Simulation summary

Formula & Space group & Case & Method & Mean atomic volume [A^3/atom] & observed \\
\hline
ordered Cd0.5Hg0.25Zn0.25Te & Pmm2 & - & PET-OMAD-S (machine-learned potential) & 32.7 & - \\
MgTiZr2C & P4/mmm & - & PET-OMAD-S (machine-learned potential) & 17.5 & - \\
Cs2SrMnI2Br4 & I4/mmm & - & HSE & 40.1 & - \\
Rh4AlGaSi4 & C2/m & - & PET-MAD-S 1.6 (machine-learned potential) & 14.4 & - \\
HfZrPdZn & P4mm & - & r²SCAN & 18.2 & - \\
Nb3In & Pm-3n & - & r2SCAN+SOC & 18.7 & volume 18.64 Å³/atom (diffraction) \\
ordered TlCd0.5Zn0.5F3 & P4/mmm & under 2 GPa pressure & LDA & 14.3 & - \\
ordered SnSe0.5S1.5 & R-3m & - & rev-vdW-DF2 & 24.4 & - \\
TaW2Ga & P4/mmm & - & MS-PBEl & 15.9 & - \\
ordered Ba0.5Ca0.5LiZn & P-3m1 & - & PET-MAD-S 1.6 (machine-learned potential) & 27.0 & - \\
SrIrNiP2 & I-4m2 & - & OFR2 & 17.6 & - \\
WTa2S5Te & P3m1 & - & r2SCAN+D3(BJ) & 19.9 & - \\